Calculated properties

According to LAK, Ti2PtNiSi2 in R3m (-1.2% uniaxial strain along [11-20]) has an E_strain of 1.583 meV/atom and an axial stress under uniaxial loading (tensile positive) of -2.746 GPa. At the HSE06 level, Ba2VO3H in Immm (at 3 GPa) shows a volume of 14.4 Å³/atom. At the TPSS level, GeSi4C5 in Cm shows a calculated minimum direct band gap of 1.918 eV. At the r²SCAN level, lithium aluminum oxide (LiAlO2) in P6_3/mmc (at 4 GPa) shows a mh* (harmonic average over directions) of 1.257 m₀. According to PBEsol, CaLa2O4 in Fd-3m has a volume of 18.2 Å³/atom. According to BLYP, AlB2-type manganese diboride (remark: not the ground state) has a density of electronic states g(E) within roughly 0.2 eV on either side of the Fermi level of 0.432 states/eV per atom, an average electron speed at the Fermi level of 3.864 10⁵ m/s, a spin polarisation in the vicinity of the Fermi level of 7.06 % and a maximum site-projected spin moment of 1.954 Bohr magnetons. In the lab, MnB2 (P6/mmm) shows an ordered moment of 2.6 μB (for Mn, 77 K). At the optB86b-vdW level, HfPdAgAl in P-43m (remark: doubtful: it includes the strain energy of another functional's geometry) shows an enthalpy of formation of -0.48 eV per atom. According to HSE06+D3, methane (CH4) in I-43m (at 0.5 GPa) (remark: doubtful: two programs disagree under rVV10) has a mh* (harmonic average over directions) of 1.774 m₀. At the SevenNet-0 (machine-learned potential) level, AgGaSe2 in P42/m (on the lattice of AgAlSe2) shows a c11 of 9.32 GPa, a c12 of -3.37 GPa, a c13 of -0.82 GPa, a c33 of 24.44 GPa and a c44 of -3.42 GPa. According to rVV10, InGaSSe in R3m (-1.6% biaxial strain in the (0001) plane) has an effective mass of electrons of 0.10 m₀. At the HSE06 level, Nb2VNi in Ama2 (-0.8% uniaxial strain along [010]) shows a volume of 14.8 Å³/atom. At the PBEsol level, cubic pyrochlore calcium pyrotantalate (+0.8% uniaxial strain along [111]) shows a volume of 12.9 Å³/atom. As measured, unstrained Ca2Ta2O7 (Fd-3m) has a volume of 12.67 Å³/atom (diffraction). According to PET-OMat-S (machine-learned potential), VNb2Si2C5 in P3m1 has a volume of 12.3 Å³/atom. At the HSE06 level, La2CuN3 in Immm (-1.2% biaxial strain in the (100) plane) shows a calculated Eg of 0.00 eV. According to PBEsol, double perovskite Sr2AlTaO6 in Fm-3m (+1.5% biaxial strain in the (110) plane) (remark: doubtful: two programs disagree under PBEsol) has an extinction coefficient k at 193 nm of 0.673. According to MACE-MPA-0 (machine-learned potential), InGa2NAsP in Pm (Pm order with 67% unlike pairs) has an enthalpy of formation of -0.20 eV per atom. At the r²SCAN+rVV10 level, dinickel silicide (Ni2Si) in Pnma (+1% uniaxial strain along [010]) shows a volume of 10.6 Å³/atom. Experimentally, unstrained Ni2Si (Pnma) has a volume of 10.92 Å³/atom (diffraction). At the r²SCAN level, La2PdAuAg4 in P1 (P1 order with 33% unlike pairs) shows a calculated Eg of 0.00 eV. According to r²SCAN+rVV10, Sc2Y2GaN5 in R-3m has a mh* (harmonic average over directions) of 0.560 m₀. According to r²SCAN, VCrPt14 in Imm2 has an enthalpy of formation of -0.15 eV per atom. According to MACE-MPA-0+D3(BJ) (machine-learned potential), phosphoryl bromide (POBr3) in Pmn2_1 (remark: without LO-TO splitting) has a highest optical phonon frequency at Γ of 1167 cm^-1. At the r²SCAN level, RbBeAs in P6_3/mmc shows a mh* (harmonic average over directions) of 0.330 m₀, a G_VRH of 31.41 GPa, a Young's modulus E in the Hill approximation of 75.17 GPa, a c11 of 112.7 GPa and a c12 of 24.63 GPa. At the HISS level, Y2Mn2Ga2B in C2/m (+1% biaxial strain in the (100) plane) (remark: doubtful: it relaxed to a cell whose proportions differ from the given one's by over 8%) shows a calculated Eg of 0.00 eV. At the PBEsol level, Fe6PtPd in Cm shows a density of electronic states g(E) within roughly 0.4 eV on either side of the Fermi level of 1.195 states/eV per atom, a spin polarisation in the vicinity of the Fermi level of -36.28 %, a maximum site-projected spin moment of 2.680 Bohr magnetons and an energy relative to the P4/mmm ordering of 0.569 meV/atom. At the r²SCAN level, AgZnBi in C2/m (+1.2% biaxial strain in the (010) plane) shows a cell length a of 8.210 Å, a cell parameter along the b axis of 4.550 Å, a cell parameter along the c axis of 8.236 Å, a density of 9.162 g/cm3, an avg. NN distance rNN of 2.751 Å and a minimum first-shell coordination distance d_min of Bi of 2.873 Å. According to r²SCAN, terbium oxytelluride (Tb2O2Te) in I4/mmm has a volume of 19.4 Å³/atom. In experiments on it, the volume is 19.32 Å³/atom (diffraction). According to vdW-DF-cx, cubic perovskite LaCuO3 has an enthalpy of formation of -2.24 eV per atom. At the r²SCAN level, LiSbO3 in R-3c shows a c33 of 283.6 GPa, a c44 of 128.6 GPa, a Poisson's ratio from the Hill-averaged bulk and shear moduli of 0.227, a vL (polycrystal) of 7.448 km s⁻¹, a polycrystalline transverse sound velocity of 4.425 km s⁻¹ and an elastic Debye temperature θD of 669.3 K. According to optB86b-vdW, Ga2SeS in P2/m (-0.5% uniaxial strain along [010]) has a calculated minimum direct band gap of 1.702 eV. According to rVV10, C18H10F2N2O4 in P-1 (at 1 GPa) (remark: without LO-TO splitting) has a highest optical phonon frequency at Γ of 3185 cm^-1. At the MACE-MPA-0 (machine-learned potential) level, UNi4Sn in F-43m (remark: without LO-TO splitting) shows a highest optical phonon frequency at Γ of 291 cm^-1. According to r²SCAN, calcium selenite (CaSeO3) in P2_1/c (-0.75% biaxial strain in the (010) plane) has a calculated minimum direct band gap of 5.011 eV.